{"formula": "NbTiGeSi3", "sg": "C222", "xc": "PET-OMat-S (machine-learned potential)", "V/N [Å3/atom]": 14.9}
{"formula": "3C-SiC", "sg": "F-43m", "case": "+0.5% biaxial strain in the (111) plane", "xc": "r²SCAN", "calculated minimum direct band gap [eV]": 5.025, "experiment": "unstrained SiC (cubic, F-43m): smallest direct gap = 6.0 eV (300 K)"}
{"formula": "wurtzite zinc telluride", "xc": "DFT-LDA", "second-order elastic constant C33 [GPa]": 109.1, "second-order elastic constant C44 [GPa]": 21.16}
{"formula": "ZnIn2GeO6", "sg": "P-6m2", "xc": "GGA-PBE", "Voigt–Reuss–Hill shear modulus [GPa]": 40.13, "Young's modulus (Voigt–Reuss–Hill average) [GPa]": 108.7, "second-order elastic constant C11 [GPa]": 207.6, "second-order elastic constant C12 [GPa]": 144.0, "second-order elastic constant C13 [GPa]": 95.27, "second-order elastic constant C33 [GPa]": 120.8}
{"formula": "HgCd3Se2Te2", "sg": "Pmm2", "case": "-1% biaxial strain in the (001) plane", "xc": "DFT-LDA", "calculated E_gap [eV]": 0.00}
{"formula": "SnZnO2", "sg": "R-3m", "xc": "SCAN", "remark": "doubtful: it includes the strain energy of another functional's geometry", "ΔHf [eV atom⁻¹]": -1.02}
{"formula": "Au4NF", "sg": "P-43m", "case": "at 2.5 GPa", "xc": "B3LYP", "calculated E_gap [eV]": 1.15}
{"formula": "α-germanium monosulfide", "case": "-1.5% biaxial strain in the (100) plane, other dimensions held", "xc": "DFT-LDA", "electron effective mass [mₑ]": 0.23}
{"formula": "InTaSe2", "sg": "P-6m2", "xc": "GGA-PBEsol", "V/N [Å3/atom]": 22.9}
{"formula": "AgCrOF3", "sg": "P21", "xc": "r²SCAN", "highest spin moment of any atom [Bohr magnetons]": 2.580}
{"formula": "CdPbRb2Cl6", "sg": "P4/mmm", "xc": "GGA-PBE", "V/N [Å3/atom]": 34.1}
{"formula": "Hf2S3Se", "sg": "P3m1", "case": "-1.5% biaxial strain in the (0001) plane", "xc": "PBE+D3(BJ)", "remark": "doubtful: the gap is so narrow that the bands may be inverted", "electron effective mass [mₑ]": 0.46}
{"formula": "TiHf3O8", "sg": "P-43m", "xc": "SevenNet-l3i5 (machine-learned potential)", "ΔHf [eV atom⁻¹]": -3.38}
{"formula": "CdMn", "sg": "Pm-3m", "xc": "MACE-MPA-0 (machine-learned potential)", "remark": "not the ground state", "V/N [Å3/atom]": 17.6}
{"formula": "perovskite TaSrNO2", "case": "-1.2% biaxial strain in the (001) plane", "xc": "GGA-PBEsol", "direction-averaged hole mass mh (harmonic mean) [mₑ]": 0.374, "energy relative to the unstrained structure [meV per atom]": 4.563, "mean biaxial stress (tension positive) [GPa]": -4.581}
{"formula": "L12 FePt3", "xc": "DFT-LDA", "remark": "not the ground state", "magnetic moment [μB/atom]": 1.01, "experiment": "FePt3 (disordered fcc, Fm-3m): saturation moment per atom = 1 μB (disordered by cold working, low temperature)"}
{"formula": "GeSSe", "sg": "P3m1", "xc": "r2SCAN+rVV10", "bulk elastic modulus [GPa]": 40}
{"formula": "VGaBa2O6", "sg": "Fm-3m", "xc": "r²SCAN", "magnetic moment [μB/atom]": 0.00}
{"formula": "Sn3Se2Te", "sg": "Immm", "xc": "WC", "bulk elastic modulus [GPa]": 52}
{"formula": "Mg2Cd3Zn3O8", "sg": "P3m1", "case": "-2.4% uniaxial strain along [0001]", "xc": "GGA-PBEsol", "energy relative to the unstrained structure [meV per atom]": 2.624, "uniaxial stress (tension positive) [GPa]": -2.393}
{"formula": "SnHfCa2O6", "sg": "Amm2", "xc": "MACE-MPA-0 (machine-learned potential)", "ΔHf [eV atom⁻¹]": -2.86}
{"formula": "LaLuO3", "sg": "P3m1", "xc": "MACE-MPA-0+D3(BJ) (machine-learned potential)", "second-order elastic constant C11 [GPa]": 181.8, "second-order elastic constant C12 [GPa]": 159.7, "second-order elastic constant C13 [GPa]": 85.82, "second-order elastic constant C33 [GPa]": 169.9, "second-order elastic constant C44 [GPa]": 60.08}
{"formula": "Bi2Mg2Eu", "sg": "P-3m1", "case": "+0.8% biaxial strain in the (0001) plane", "xc": "GGA-PBEsol", "lattice parameter a [Å]": 4.804, "c-axis lattice parameter [Å]": 7.598, "crystallographic density Dx [g/cm^3]": 6.764, "average distance from each atom to its closest neighbor [Å]": 3.012, "min. Bi–1NN distance [Å]": 2.934, "distance from Bi to its farthest first-shell neighbor [Å]": 3.327, "experiment": "unstrained Bi2Mg2Eu (trigonal CaAl2Si2 type, P-3m1): a = 4.777, c = 7.852 Å (diffraction)"}
{"formula": "GaInNAs", "sg": "R3m", "case": "-2% uniaxial strain along [0001]", "xc": "PW91", "DOS near EF (about ±0.2 eV) [states/eV per atom]": 0.091}
{"formula": "pyrite cobalt disulfide", "case": "at 1.5 GPa", "xc": "GGA-PBEsol", "DOS near EF (about ±0.4 eV) [states/eV per atom]": 0.598, "spin polarization near the Fermi level [%]": 18.72, "highest spin moment of any atom [Bohr magnetons]": 0.646, "experiment": "CoS2 (pyrite, Pa-3) at ambient pressure: ordered moment = 0.9 μB (for Co, 2 K)"}
{"formula": "GeS2 (germanium disulfide)", "sg": "P4_2/nmc", "xc": "GW (G0W0 from PBE)", "calculated E_gap [eV]": 2.17, "experiment": "GeS2 (amorphous): optical gap = 3.07 eV"}
{"formula": "Al2GaInN4", "sg": "P3m1", "xc": "GGA-PBEsol", "V/N [Å3/atom]": 11.9}
{"formula": "Cu4CdMgO6", "sg": "Cm", "xc": "GGA-PBE", "remark": "doubtful", "DOS near EF (about ±0.4 eV) [states/eV per atom]": 0.855, "spin polarization near the Fermi level [%]": -20.18}
{"formula": "LuNbO4 (lutetium niobate)", "sg": "P-4m2", "xc": "revPBE", "calculated minimum direct band gap [eV]": 1.859}
{"formula": "HfTiO4 (hafnium titanate)", "sg": "P2_1/c", "case": "+1% uniaxial strain along [100]", "xc": "GGA-PBEsol", "wavenumber of the lowest-lying optical phonon at the Brillouin zone centre (negative if imaginary) [cm^-1]": -155.6}
{"formula": "AlGaAsSb", "sg": "Pmm2", "case": "on the lattice of GaAlPSb", "xc": "MACE-MPA-0 (machine-learned potential)", "remark": "without LO-TO splitting", "highest phonon wavenumber at q = 0 (without LO–TO splitting) [cm^-1]": 347}
{"formula": "rock-salt ZnS", "sg": "Fm-3m", "xc": "GGA-PBEsol", "V/N [Å3/atom]": 15.8, "experiment": "ZnS (10-layer polytype, P63mc): volume = 19.76 Å³/atom (diffraction)"}